formula & symmetry & theory & result & measured \\
\hline
ZrS2 & R-3m & r2SCAN+rVV10 & K$_0$ 36 GPa & ZrS2 (P-3m1): bulk modulus = 32.7 GPa (powder, synchrotron XRD without pressure medium) \\
CrPt9Ga2 & P4/mmm & r2SCAN + SOC & MAE/V 0.55 MJ/m³; MAE 0.62 meV per magnetic atom; spin magnetization 0.18 T & - \\
Na$_2$BaPuCl$_8$ & P2/m & r2SCAN+rVV10 & E$_{hull}$ 60 meV atom⁻¹; cohesion energy 3.87 eV/atom; mass density 3.69 g cm⁻³; ΔE$_f$ with SOC -2.317 eV/atom & - \\
CsEuCr$_2$O$_8$ & P$\bar{3}$m1 & r2SCAN & m$_n$* parallel to the (001) plane 11 m_0 & - \\